Ga₂AlSbAs₂ [I4̄m2] | LDA | volume 24.3 A^3/atom
CsK2Mn2F9 [P-62c] | PBE+U | volume 17.7 A^3/atom
ordered Ta₀.₂₅Nb₀.₇₅Sb [Pmm2] | PET-MAD-S 1.6 (machine-learned potential) | volume 21.4 A^3/atom
Si₅CGe₄ [Imm2], +0.5% biaxial strain parallel to (001) | MACE-MPA-0 (machine-learned potential) | volume 19.3 A^3/atom
VSiC2 [P3m1], spins alternating (10-10) planes | PBE | volume 11.1 A^3/atom
CoB [Pnma] | LDA | volume 7.4 A^3/atom [measured: volume = 7.86 Å³/atom (diffraction)]
safflorite (CoAs₂) [Pnnm] | PBE | volume 15.7 A^3/atom [measured: CoAs2 (P21/c): volume = 15.42 Å³/atom (diffraction)]
SrCaHfZrO₆ [F4̄3m] | PBE | volume 14.2 A^3/atom
LiTi₂O₄ spinel, -1.5% biaxial strain parallel to (001) | GFN1-xTB (tight binding) | volume 7.9 A^3/atom [measured: unstrained LiTi2O4 (Fd-3m): volume = 10.55 Å³/atom (diffraction)]
DyPtBi [F-43m], +1% biaxial strain in the (001) plane | PBE | volume 26.2 A^3/atom
MoSb [P6̄m2] | PBE | volume 20.0 A^3/atom
CrNbCSi [R3m], 3 GPa | PBEsol | volume 12.0 A^3/atom
Al3P2As [P3m1] | LDA | volume 20.8 A^3/atom
hcp Sn [P6₃/mmc] | SCAN | volume 26.8 A^3/atom [measured: Sn (I41/amd): volume = 27.05 Å³/atom (diffraction)]
PdNi [P6̄m2], -0.75% biaxial strain parallel to (101̄0) | PBE | volume 13.3 A^3/atom
zircon-type YAsO₄ [I4₁/amd] | LDA | volume 12.6 A^3/atom [measured: volume = 12.40 Å³/atom (diffraction)]